Computed values

Experiment gives unstrained GaP (F-43m) a volume of 20.24 Å³/atom (diffraction).
Q: What does GFN1-xTB (tight binding) give for wurtzite GaP in P6₃mc ((0001) plane strained biaxially by -0.75%)?
A: The atomic volume is 22.3 Å³/atom.

Q: What does PBE give for SrCaHf₂O₆ in I-42m (fixed SrCaTi₂O₆ cell)?
A: The electron band mass is 0.89 m_e.

Q: What does r2SCANh give for GeSnO₃ in Amm2?
A: The calculated energy band gap is 2.20 eV.

Task: estimate the PBE0@PBE result for InGa3Tl2P6 in P-4m2.
Answer: calculated energy band gap 1.76 eV

Task: estimate the PBEsol result for FeCoB₂ in Pmn2₁ ((010) plane strained biaxially by +1.5%).
Answer: atomic volume 7.7 Å³/atom

Task: estimate the PBEsol result for HfZr₂TiO₈ in C222 (-0.8% [001] uniaxial strain).
Answer: minimum optical phonon frequency ω_min at the Γ point (imaginary modes negative) 89.50 cm^-1

Q: What does MACE-MPA-0 (machine-learned potential) give for SnPTe3 in P21/c?
A: The GH is 8.78 GPa, the Hill-averaged Young's modulus is 22.99 GPa, the Poisson's ratio (Voigt–Reuss–Hill average) is 0.309, the longitudinal wave velocity of the polycrystalline aggregate is 2.425 km s⁻¹, the transverse wave speed cT in a polycrystalline solid is 1.275 km s⁻¹ and the θD^el is 132.7 K.

Task: estimate the HSE06 result for Na₂FeO₄ in Cmcm (moments aligned ferromagnetically).
Answer: magnetic moment per atom 0.29 μ_B/atom

Q: What does PBE give for Cd2HgZnS4 in P3m1 (on the lattice of Cd2HgZnSe4)?
A: The calculated minimum vertical band gap is 0.299 eV.

Q: What does PBE give for a 2D slab of Mn₂PSbS₆ (fixed Mn₂PAsS₆ cell) (remark: doubtful)?
A: The IP is 4.88 eV.

Task: estimate the r2SCAN result for HfSi3O8 in C2 (remark: doubtful: it includes the strain energy of another functional's geometry).
Answer: formation energy from the elements -3.15 eV/atom

Task: estimate the rSCAN result for Mn₃NiN in P-4m2 ((001) plane strained biaxially by +2.4%).
Answer: average DOS within approximately ±0.4 eV of the Fermi level 0.481 states/eV per atom and maximum spin magnetic moment on a single atom 3.387 μ_B

Task: estimate the PBE result for W2IrNi in Pmm2 (on the lattice of W2IrPt).
Answer: ⟨dNN⟩ 2.746 Å and mean distance d_avg of the 12 nearest atoms from the Ni site 2.781 Å

Task: estimate the PBE result for InGaAlAs₃ in P3m1.
Answer: formation energy from the elements -0.34 eV/atom

Task: estimate the PBE result for KLaNb₂O₆ in P4/mmm (remark: without LO-TO splitting).
Answer: highest Γ-point phonon frequency 656 cm^-1

Task: estimate the MACE-MPA-0 (machine-learned potential) result for Al₂PSb in R3m.
Answer: minimum optical phonon frequency ω_min at the Γ point (imaginary modes negative) 75.76 cm^-1

Task: estimate the PBE+D3(BJ) result for Al₄SnO₈ in C2/m.
Answer: harmonic mean of the directional hole effective masses 4.499 m_e

As measured, PbTiO3 (P4mm) has a volume of 12.66 Å³/atom (90 K, diffraction).
Task: estimate the PBE result for cubic PbTiO₃ in Pm-3m (input space group Pmmm, No. 47).
Answer: atomic volume 12.5 Å³/atom

Task: estimate the MS2 result for SnSiO₄ in I4₁/amd.
Answer: calculated energy band gap 2.76 eV

As measured, Cs2LiCrF6 (P-3m1) has a = 6.248, c = 5.106 Å (2L elpasolite, Cs2LiGaF6 type).
Task: estimate the PBE+U result for Cs₂LiCrF₆ in P-3m1.
Answer: cell length a 6.361 Å and unit-cell parameter c 5.194 Å

Q: What does r2SCAN give for a 2D slab of ZrMo₂O₈ (in-plane εxx = εyy = +0.5%)?
A: The ⟨dNN⟩ is 1.784 Å, the distance between the outermost atomic planes is 6.897 Å, the shortest Mo–neighbor distance in the first coordination shell is 1.683 Å and the distance from Mo to its farthest first-shell neighbor is 1.802 Å.

Task: estimate the PW91 result for KIrIn in F-43m.
Answer: average DOS within approximately ±0.2 eV of the Fermi level 0.805 states/eV per atom and average band velocity magnitude at EF 3.101 10⁵ m/s

Task: estimate the PBE result for Li₅NbO₅ in C2/m.
Answer: atomic volume 9.9 Å³/atom

Task: estimate the SCAN result for Y2InGaO6 in P-6m2 (+3% biaxial strain in the (0001) plane).
Answer: electron band mass 0.40 m_e